DFT results

[r2SCAN-L] PbTa2K3O9 (space group P-3m1): density of electronic states g(E) within roughly 0.4 eV on either side of the Fermi level = 0.469 states/eV per atom
[WC] Zn2AgY3Mg3 (space group P31m), neutral Zn-on-Y antisite defect (Zn_Y), 27-site supercell: density of electronic states g(E) within roughly 0.4 eV on either side of the Fermi level = 0.786 states/eV per atom
[GGA-PBEsol] AlIn3Pd4 (space group P4/mmm), Cd substituting for In (Cd_In) (next to 1 Al, 5 In and 8 Pd), 1 out of 12: density of electronic states g(E) within roughly 0.4 eV on either side of the Fermi level = 0.323 states/eV per atom
[GGA-PBEsol] L12 FeNi3: density of electronic states g(E) within roughly 0.4 eV on either side of the Fermi level = 0.869 states/eV per atom, spin polarization near E_F = -59.85 %, largest atomic spin magnetic moment = 2.832 Bohr magnetons [lab value: ordered moment 2.97 μB (for Fe, neutron diffraction)]
[HSE06 hybrid DFT] MnCo2Al (space group Fm-3m), Pb substituting for Mn, 25% Pb: density of electronic states g(E) within roughly 0.4 eV on either side of the Fermi level = 0.475 states/eV per atom, spin polarization near E_F = -48.08 %, net spin magnetic moment per cell = 24.09 Bohr magnetons, largest atomic spin magnetic moment = 3.946 Bohr magnetons
[HSE06 hybrid DFT] PdPt4Fe5 (space group P2/m), Al substituting for Fe (Al_Fe) (next to 4 Fe, 2 Pd and 6 Pt), 1 out of 20 (remark: doubtful: the cell isn't fully relaxed): density of electronic states g(E) within roughly 0.4 eV on either side of the Fermi level = 0.250 states/eV per atom, spin polarization near E_F = -38.45 %, net spin magnetic moment per cell = 71.03 Bohr magnetons, largest atomic spin magnetic moment = 3.668 Bohr magnetons
[GGA-PBEsol] W3Ta13 (space group Amm2): density of electronic states g(E) within roughly 0.4 eV on either side of the Fermi level = 1.119 states/eV per atom
[HSE06 hybrid DFT] Al9Mg5 (space group R-3m), neutral Mg self-interstitial (Mg_i), 56-site supercell: density of electronic states g(E) within roughly 0.4 eV on either side of the Fermi level = 0.343 states/eV per atom
[r2SCAN+D3(BJ)-ATM] LaY2InO (space group P4/mmm), neutral B interstitial, 30-atom cell: density of electronic states g(E) within roughly 0.4 eV on either side of the Fermi level = 0.574 states/eV per atom
[optB88-vdW] NbTi3N (space group Pm-3m), neutral Nb self-interstitial (Nb_i), 35-site supercell: density of electronic states g(E) within roughly 0.4 eV on either side of the Fermi level = 0.842 states/eV per atom
[rev-vdW-DF2] Ni2SrGe2 (space group Fmmm): density of electronic states g(E) within roughly 0.4 eV on either side of the Fermi level = 0.634 states/eV per atom
[GGA-PBEsol] Al4NiPt2Ru (space group I4/mmm), neutral Ru-on-Al antisite defect (Ru_Al), 32-site supercell: density of electronic states g(E) within roughly 0.4 eV on either side of the Fermi level = 0.383 states/eV per atom
[HSE06 hybrid DFT] In2Fe8ZrHf5 (space group C2/m): density of electronic states g(E) within roughly 0.4 eV on either side of the Fermi level = 0.442 states/eV per atom, energy of mixing ΔE_mix (reference states: Hf3Fe4In and Zr3Fe4In, both in space group R-3m) = 5.233 meV/atom
[HSE06 hybrid DFT] Zr4Mg3 (space group P6_3/m): density of electronic states g(E) within roughly 0.4 eV on either side of the Fermi level = 0.656 states/eV per atom
[GGA-PBEsol] Ti4Co7Ge6 (space group Im-3m), In substituting for Ge, 1 in 12: density of electronic states g(E) within roughly 0.4 eV on either side of the Fermi level = 0.737 states/eV per atom
[r2SCAN meta-GGA] D022 NbPd3 (space group I4/mmm), Au substituting for Pd (site 1 of 2), 1 in 27: density of electronic states g(E) within roughly 0.4 eV on either side of the Fermi level = 0.483 states/eV per atom